Calculated properties

Within DFT (PBE), a wurtzite magnesium telluride(10-10) slab (d_slab = 4.0 Å) is found to have an ionization potential of 5.72 eV.

Within DFT (r2SCAN), a CoFe(100) slab (space group Cmmm, #65) (d_slab = 5.6 Å) (remark: doubtful: it includes the strain energy of another functional's geometry) is found to have a surface energy of 2.75 J/m².

A freestanding sheet of AuH4CoO4 (space group P-1, #2) (2-layer) was studied in rVV10, where its electron affinity equals 3.29 eV.

Within DFT (PBE), ZrAl2Ru3 (space group P-3m1, #164) is found to have an energy of formation of -0.69 eV per atom.

Within DFT (PBEsol), B replacing Si (B_Si) (next to 4 Si) in SnSi3 (space group P-3m1, #164) (on 1 of 24 sublattice sites) is found to have a lattice constant a of 3.961 Å, a lattice constant c of 13.30 Å, a mean distance from the doped site to its 4 nearest neighbours of 2.135 Å and a change in volume per atom of -2.860 %.

Within SevenNet-l3i5 (machine-learned potential), a neutral Ga vacancy (site 3 of 3) in GaAlN2 (space group P3m1) (48-atom cell, from the pure elements) is found to have a defect formation energy of 6.99 eV.

Within DFT (r2SCAN), zinc blende cadmium selenide (space group F-43m, #216) is found to have a highest zone-centre vibration of the computed cell of 180.3 cm⁻¹.

Al2InGa2P3As2 (space group Cm, #8) was studied in GFN1-xTB (tight binding), where its volume equals 22.7 Å³ per atom.

Within DFT (PBEsol), Y2InN3 (space group I4/mmm, #139) is found to have a lattice constant a of 3.404 Å and a lattice constant c of 14.29 Å.

a simple cubic germanium(001) slab (space group Pm-3m, #221) (d_slab = 10.8 Å) was studied in MACE-MPA-0 (machine-learned potential), where its surface energy equals 0.41 J/m². Experimentally, Ge (Fd-3m) has a surface energy of 1.06 J/m² ({111} implied).

HfSiO4 (space group Pmn21) was studied in DFT (PBEsol), where its shear modulus (Hill average) equals 127.0 GPa, its Young's modulus (Hill average) equals 324.7 GPa, its Poisson's ratio (Hill average) equals 0.278, its longitudinal speed of sound in a polycrystal equals 7.473 km/s, its transverse speed of sound in a polycrystal equals 4.142 km/s and its elastic Debye temperature equals 635.2 K. Experiment gives HfSiO4 (I41/amd) a Young's modulus of 297 GPa (powder, nanoindentation).

Within BLYP, neutral H in an interstitial position (H_i) in cubic double perovskite barium magnesium tungstate (calculated in a cell of 30 atoms) (remark: doubtful) is found to have a net spin moment of the cell of 0.215 μB and a largest spin moment on one atom of 0.108 μB.

Within DFT (PBEsol), a neutral Te vacancy (V_Te) in FeGa2Te4 (space group P-42m, #111) (calculated in a cell of 28 atoms) (remark: not the ground state) is found to have a mean outward shift of the defect site's first shell of neighbours of -0.336 Å and a largest shift of a host atom of 0.657 Å.

InGaAsP (space group I212121) was studied in hybrid DFT (HSE06), where its calculated band gap equals 1.29 eV.

A (100) slab of zirconium dioxide (thickness ≈ 9 Å, Hf substituted for the outermost Zr) was studied in DFT (LDA), where its calculated smallest direct gap equals 3.220 eV.

Within vdW-DF-C09, the (11-20) face of nickeline (nickel arsenide) (d_slab = 7.2 Å) is found to have a surface energy of 1.43 J/m².

Within DFT (PBE), the (0001) surface of Mn3Ir (space group P63/mmc) (8.1 Å film) (remark: doubtful) is found to have a mean distance to the nearest neighbour of 2.379 Å, a distance between the film's outermost nuclei of 6.063 Å and a shortest distance between two atoms of 2.334 Å.

Within DFT (PBEsol), Ta2V2CN3 (space group Fmm2, #42) is found to have an energy of mixing from TaVN2 and TaVC2 in the Pmm2 structure of -13.93 meV/atom.

Within hybrid DFT (HSE06), MgZnSi2N4 (space group Pc, #7) is found to have a calculated band gap of 4.80 eV.

Within DFT (PBE), Mo substituting for W in a sheet of WS2 (1 in 12) is found to have an electron affinity of 3.99 eV.

A freestanding sheet of In4TeSe2S (space group Cm, #8) (2-layer) was studied in r2SCAN+D3(BJ), where its cleavage energy equals 0.24 J/m².

Neutral Ru on the Sb site (Ru_Sb) in half-Heusler TaRuSb (24-atom supercell, referenced to the pure elements) was studied in DFT (PBE), where its defect formation energy equals 3.74 eV.

Within vdW-DF, Mg9ZnCd2O12 (space group C2/m) (remark: doubtful: it includes the strain energy of another functional's geometry) is found to have an energy of formation of -2.62 eV per atom.

WPN (space group P3m1, #156) was studied in PET-OMat-S (machine-learned potential), where its bulk modulus equals 247 GPa.

Within DFT (PBEsol), Sc8AlInN10 (space group P4/m, #83) is found to have a hole mass (harmonic mean over directions) of 0.405 m_e and an energy of mixing from Sc4InN5 and Sc4AlN5 in the I4/m structure of 9.700 meV/atom.

an Ag3SnP7(010) slab (space group P2_1/m, #11) (d_slab = 5.5 Å) was studied in DFT (PBEsol), where its surface energy equals 0.79 J/m².

CaMg2Bi2 (space group P-3m1, #164) was studied in DFT (PBEsol), where its calculated widest gap near the Fermi level equals 0.507 eV and its calculated gap between filled and empty levels equals 0.507 eV.

MgSi (space group P-1) was studied in DFT (PBE), where its density of states within about 0.4 eV of the Fermi level equals 0.261 states/eV per atom.

A neutral Si vacancy (V_Si) (next to 6 Co, 1 Ni and 6 Si) in Co3NiSi4 (space group R3, #146) (calculated in a cell of 32 atoms) was studied in DFT (r2SCAN) (remark: doubtful: the average over energy may be far from the value at the Fermi level itself, and can even change the other way), where its density of states within about 0.4 eV of the Fermi level equals 0.329 states/eV per atom.

A neutral Ta vacancy (V_Ta) (site 4 of 4) in Ta5NbN6 (space group Cm, #8) (calculated in a cell of 24 atoms) was studied in DFT (PBEsol) (remark: doubtful), where its density of states within about 0.4 eV of the Fermi level equals 0.238 states/eV per atom.

a Cd2SSe(11-20) slab (space group P3m1, #156) (d_slab = 6.3 Å) was studied in hybrid DFT (HSE06), where its calculated band gap equals 2.86 eV.

The (11-20) surface of SrPtZnGa (space group R3m) (8.7 Å film) was studied in DFT (PBEsol) (remark: doubtful), where its density of states within about 0.2 eV of the Fermi level equals 0.549 states/eV per atom.